Computed values

Formula & Space group & Case & experiment & Method & Result \\
\hline
SiTe2 & C2/c & Al substituting for Si, 1 in 12 & - & r2SCAN+D3(BJ) & lattice constant a 11.39 Å; lattice constant b 6.823 Å; lattice constant c 6.450 Å; mean distance from the doped site to its 4 nearest neighbours 2.618 Å; change in volume per atom -0.914 % \\
ZrNbCoSi2 & #119 & iron on the cobalt site, 1 in 5 & - & r2SCAN & lattice constant a 3.813 Å; lattice constant c 10.99 Å; mean distance from the doped site to its 8 nearest neighbours 2.603 Å; change in volume per atom 0.387 % \\
Ca3RhCu & #11 & - & - & r2SCAN & lattice constant a 7.754 Å; lattice constant b 4.256 Å; lattice constant c 8.147 Å; density 3.856 g/cm³; mean distance to the nearest neighbour 2.828 Å; β of the conventional cell 113.3 ° \\
BaMg2Si2 & #139 & - & a = 4.65, c = 11.09 Å (diffraction) & r2SCAN & lattice constant a 4.654 Å; lattice constant c 11.01 Å; density 3.371 g/cm³; mean distance to the nearest neighbour 2.803 Å; shortest distance between two atoms 2.471 Å \\
HfTiNi4 & #216 & copper on the nickel site, 1 in 16 & - & r2SCAN & lattice constant a 6.771 Å; mean distance from the doped site to its 6 nearest neighbours 2.403 Å; change in volume per atom 0.579 % \\
Bi3Se4 & #166 & - & a = 4.29, c = 41.1 Å & r2SCAN+D3(BJ) & lattice constant a 4.321 Å; lattice constant c 37.73 Å \\
InGa2Al2N5 & #107 & - & - & r2SCAN & lattice constant a 3.023 Å; lattice constant c 21.34 Å \\
cubic ZnO2 & - & cadmium on the zinc site, 1 in 16 & - & HSE06 & lattice constant a 4.913 Å; mean distance from the doped site to its 6 nearest neighbours 2.256 Å; change in volume per atom 1.714 % \\